PW91 gives the (110) surface of CdZnTe2 (space group I-42d) (4.5 Å film) a CBM depth below vacuum of 3.2 eV.
optB86b-vdW gives a 2D sheet of MoSeS (space group No. 12) (2-layer) a CBM depth below vacuum of 4.3 eV.
r2SCAN gives the (110) face of cubic BAs (space group No. 216) (8.5 Å thick) a CBM depth below vacuum of 4.7 eV.
LAK predicts that the (010) face of marcasite-type OsP₂ (8.8 Å thick) has a CBM depth below vacuum of 5.1 eV.
HSE06@PBE predicts that a 2D sheet of ordered Hf₀.₅Zr₀.₅S₁.₅Se₀.₅ (space group No. 8) (1-layer-thick film) has a CBM depth below vacuum of 4.8 eV.
AM05 predicts that the (110) face of LiAlH₄ (space group No. 215) (8.5 Å thick) has a CBM depth below vacuum of 2.8 eV.
PBEsol predicts that the (110) face of ordered Sc₀.₆In₀.₄N (space group No. 139) (4.5 Å thick) has a CBM depth below vacuum of 2.9 eV.
PBE gives the (112̄0) face of PbCdTe₂ (space group No. 166) (6.7 Å thick) a CBM depth below vacuum of 4.5 eV.
PBE+D3(BJ) predicts that a 2D sheet of ordered W₀.₅Mo₀.₅Se₁.₅Te₀.₅ (space group No. 31) (1-layer-thick film) (remark: doubtful) has a CBM depth below vacuum of 3.9 eV.
PBEsol predicts that the (100) surface of Ga2Al2P3Cl3 (space group C2) (20.5 Å film) has a CBM depth below vacuum of 4.4 eV.
LDA gives the (100) face of beta-GaAlO₃ (17.9 Å thick) a CBM depth below vacuum of 4.4 eV.
PBEsol predicts that the (110) face of zircon (ZrSiO₄) (4.7 Å thick) has a CBM depth below vacuum of 3.8 eV.
TPSS gives the (100) face of ordered Sn₀.₅Si₀.₅O₂ (space group No. 31) (7.4 Å thick) a CBM depth below vacuum of 5.7 eV.
PBEsol gives the (112̄0) face of ordered In₀.₅Ga₀.₅Sb (space group No. 156) (8.9 Å thick) a CBM depth below vacuum of 3.9 eV.
rev-vdW-DF2 gives the (110) surface of SnSi2 (space group Imma) (5.8 Å film, hydrogen-capped) a CBM depth below vacuum of 3.0 eV.
HSE06@PBE gives the (001) face of alpha-cristobalite GeO₂ (7.2 Å thick) a CBM depth below vacuum of 5.3 eV.
HSE06@PBE gives a (11-20) film of MgZnSe2 (about 8 Å thick, with Te for the outermost Se) a CBM depth below vacuum of 3.3 eV.
HSE06@PBE predicts that the (112̄0) face of AlBN₂ (space group No. 156) (5.7 Å thick) has a CBM depth below vacuum of 2.4 eV.
PBEsol predicts that the (100) face of ordered Ge₀.₇₅Si₀.₂₅ (space group No. 115) (H-terminated 9.9 Å slab) has a CBM depth below vacuum of 3.5 eV.
LDA gives a 2D sheet of PbIBr a CBM depth below vacuum of 4.3 eV.
PBE gives the (110) face of periclase (MgO) (6.0 Å thick) a CBM depth below vacuum of 2.4 eV. As measured, MgO (Fm-3m) has an electron affinity of 0.85 eV.
HSE06 predicts that a 2D sheet of ZrSnS₄ (space group No. 10) (2-layer) has a CBM depth below vacuum of 6.1 eV.
LDA predicts that the (100) face of β-Ga₂O₃ (11.9 Å thick) has a CBM depth below vacuum of 5.1 eV. When it is measured, the electron affinity is 4 eV (single crystal, (100) face, photoemission spectroscopy).
HSE06 predicts that a 2D sheet of 3R-WS₂ (5-layer) (remark: doubtful) has a CBM depth below vacuum of 3.7 eV.
PBEsol gives the (100) surface of HPbOBr (space group Pnma) (10.9 Å film) a CBM depth below vacuum of 3.8 eV.
PBE gives the (111) surface of Cu2O (space group Pn-3m) (10.0 Å film) a CBM depth below vacuum of 4.4 eV. In the lab, Cu2O (cuprite, Pn-3m) shows an electron affinity of 3.1 eV (300 K, approximate).
PBEsol+D3 gives a 2D sheet of InBr₃ (space group No. 12) (1-layer-thick film) a CBM depth below vacuum of 4.4 eV.
RPBE predicts that the (0001) face of InCu₃O₂ (space group No. 166) (6.5 Å thick) has a CBM depth below vacuum of 3.6 eV.
PBE predicts that a 2D sheet of BN (space group No. 42) (1-layer-thick film) has a CBM depth below vacuum of 1.2 eV. In the lab, BN (cubic, F-43m) shows an electron affinity of -0.3 eV.
LDA gives a 2D sheet of ordered InSe₀.₅S₀.₅ (space group No. 160) (2-layer) (remark: doubtful) a CBM depth below vacuum of 4.7 eV.
HSE06 predicts that the (010) face of ScCu₃In₂O₆ (space group No. 12) (9.8 Å thick) has a CBM depth below vacuum of 3.1 eV.
r2SCAN+rVV10 predicts that a sheet of SnSSe (space group P3m1) (3 layers) (remark: doubtful) has a CBM depth below vacuum of 5.6 eV.